Computed values

- tetragonal CrTi₂O₆ (space group P4₂/mnm): r²SCAN+U+rVV10 calculated minimum vertical gap between the valence and conduction bands 0.41 eV
- monoclinic Co₄Fe₅Ga₃O₁₆ (space group Pm): r²SCAN+U calculated minimum vertical gap between the valence and conduction bands 1.28 eV
- hexagonal NaCuMnTe₂ (space group P6̄m2): HSE06 calculated minimum vertical gap between the valence and conduction bands 1.65 eV
- tetragonal SrO₂ (space group I4/mmm): r2SCAN calculated minimum vertical gap between the valence and conduction bands 3.48 eV
- monoclinic LiBO₂, ISPIN = 1: r²SCAN+rVV10 calculated minimum vertical gap between the valence and conduction bands 6.45 eV; vs experiment: LiBO2 (P21/c): optical gap 7.56 eV (vacuum-UV transmission cutoff)
- monoclinic BaP₃ (space group C2/m): HSE06 calculated minimum vertical gap between the valence and conduction bands 0.56 eV
- CsGaS₂-mC16: HSE06 calculated minimum vertical gap between the valence and conduction bands 4.44 eV
- hexagonal AgBiTe₂ (space group P6₃mc): HSE06 calculated minimum vertical gap between the valence and conduction bands 1.02 eV; vs experiment: AgBiTe2 (rocksalt (B1), Fm-3m): band gap 0.3 eV